DFT results

At the SCAN+rVV10 level, Hf2ZrS4Te2 (space group P3m1, No. 156) (at 1 GPa) shows an average volume per atom of 24 A^3/atom.

According to PET-OMat-S (machine-learned potential), ZnSb2 (zinc antimonide) (space group I4_122, No. 98) has an average volume per atom of 28 A^3/atom.

According to GAM, Ti2Ag (space group I4/mmm) (+2% uniaxial strain along [100]) has an average volume per atom of 18 A^3/atom.

According to HISS, chalcopyrite CdGeP2 (space group I-42d, No. 122) has an average volume per atom of 22 A^3/atom. In experiments on CdGeP2 (I-42d), the volume is 22.15 Å³/atom (diffraction).

At the vdW-DF2 level, Ca2Zn3S4Se (space group I-4m2, No. 119) shows an average volume per atom of 26 A^3/atom.

According to PBEsol, La4Ga2Si3Ge3 (space group C2, No. 5) has an average volume per atom of 22 A^3/atom.

According to r2SCAN, BSi2As (space group I-42d) (+0.5% biaxial strain in the (100) plane) has an average volume per atom of 16 A^3/atom.

According to HSE06, CaCuSi3 (calcium copper silicide) (space group I4mm, No. 107) has an average volume per atom of 17 A^3/atom.

At the LDA level, AgCs2GaF6 (silver cesium gallium fluoride) (space group P-3m1, No. 164) shows an average volume per atom of 19 A^3/atom.

According to PBEsol, Mg2CdZn3S6 (space group P3m1) has an average volume per atom of 17 A^3/atom.

According to r2SCAN, intermetallic Zr2CuAl2 (space group P4/mbm, No. 127) has an average volume per atom of 18 A^3/atom.

At the MACE-MPA-0 (machine-learned potential) level, RbAuSeO2 (space group C2/c, No. 15) (remark: doubtful: it relaxed to a cell whose proportions differ from the given one's by over 8%) shows an average volume per atom of 26 A^3/atom.

According to PBEsol, InGaN2 (space group P-4m2) has an average volume per atom of 13 A^3/atom.

According to r2SCAN, ordered Hf1.5Ti0.5Pd (space group P4mm, No. 99) has an average volume per atom of 18 A^3/atom.

According to AM05, Co2HfSi2 (cobalt hafnium silicide) (space group I4/mmm, No. 139) has an average volume per atom of 13 A^3/atom.

According to HSE06, intermetallic TaVWRu (space group P4mm, No. 99) has an average volume per atom of 15 A^3/atom.